Simulation summary

| formula | space group | system | functional | remark | calculated band gap [eV] | experiment |
|---|---|---|---|---|---|---|
| WMoS3Se | P3m1, No. 156 | -1.6% biaxial strain in the (0001) plane | GW (G₀W₀@LDA) | doubtful | 1.4 | - |
| In2YAlN4 | P3m1 | - | HSE06@PBE | - | 1.8 | - |
| Ba4Ti2PtO10 | Cmce, No. 64 | +3% uniaxial strain along [010] | DFT (PBE) | - | 2.0 | - |
| Pb2HfNbO6 | P4/mmm, No. 123 | -3% uniaxial strain along [100], other dimensions held | DFT (PBE) | - | 0.0 | - |
| GaBP2 | P3m1, No. 156 | -1% biaxial strain in the (0001) plane | WC | doubtful: the gap is so narrow that the bands may be crossed or inverted | 0.1 | - |
| PbGeSi4N8 | R3m, No. 160 | - | HSE06@PBE | - | 2.2 | - |
| Cd2STe | P4/mmm, No. 123 | - | hybrid DFT (HSE06) | - | 0.0 | - |
| ZnO | F-43m, No. 216 | - | hybrid DFT (HSE06) | - | 2.3 | band gap 3.27 eV (zinc blende) |
| Sr4HgCdGe2 | R-3m, No. 166 | at 1 GPa | DFT (PBEsol) | - | 0.0 | - |
| Zn3InAlO6 | R3m, No. 160 | +1% biaxial strain in the (0001) plane, other dimensions held | HSEsol | - | 2.9 | - |
| LaSi2NbO8 | I-4m2 | +2.4% biaxial strain in the (100) plane, other dimensions held | DFT (PBE) | - | 2.1 | - |
| Zn2SSe | P3m1, No. 156 | - | hybrid DFT (HSE06) | - | 2.6 | - |
| SiGe | Pmma, No. 51 | -0.8% uniaxial strain along [001] | mBJ | - | 1.1 | Si0.5Ge0.5 (alloy, amorphous): optical gap 1.43 eV (film, hydrogenated a-Si,Ge:H, about 50 at.% Ge, magnetron sputtered, Tauc plot) |
| LiCuIn2Se4 | I-4, No. 82 | -3.6% biaxial strain in the (001) plane, other dimensions held | hybrid DFT (HSE06) | - | 1.5 | unstrained LiCuIn2Se4 (alloy, I-42d): band gap 1.5 eV |
| B1 CsBr | - | - | PBE0 | - | 6.3 | CsBr (Pm-3m): band gap 7.3 eV |
| Bi4SeTe5 | - | freestanding sheet, +2% uniaxial strain along a shortest lattice vector | HSE06@PBE | - | 1.3 | - |
| 2H-WS2 | - | +3% biaxial strain in the (0001) plane, other dimensions held | HSE06@PBE | - | 1.1 | unstrained WS2 (2H, P63/mmc): band gap 1.35 eV (bulk) |
| SnSi3Ge4 | P-43m, No. 215 | -2.25% biaxial strain in the (111) plane, other dimensions held | DFT (PBE) | - | 0.2 | - |
| NaCl-type AgCl | - | +2.4% biaxial strain in the (111) plane | B3LYP | - | 2.7 | unstrained AgCl (Fm-3m): band gap 3.2 eV (indirect) |
| HfO2 | P6422 | at 2 GPa | HSE06@PBE | - | 6.1 | HfO2 (amorphous) at ambient pressure: band gap 5.7 eV (electron energy loss spectroscopy) |
| Ba3Al2Sn2 | Immm, No. 71 | +2.4% biaxial strain in the (001) plane | AM05 | - | 0.0 | - |
| BiScO3 | P3m1, No. 156 | - | PBE0 | - | 3.0 | - |
| Cd3Hg3SeTe5 | Cm | +2% uniaxial strain along [100] | DFT (PBE) | - | 0.0 | - |
| Pb2ZrTiO6 | Amm2, No. 38 | -2.25% biaxial strain in the (001) plane, other dimensions held | DFT (r2SCAN) | - | 2.7 | - |